First-principles data

- rocksalt ZrN, (110) surface, 9.6 Å film: DFT (LDA) computed band gap 0.00 eV; vs lab value: bulk ZrN (Fm-3m): band gap 0 eV (a metal, no gap)
- ZrGeO₄ [I4₁/a]: PBE0@PBE computed band gap 6.75 eV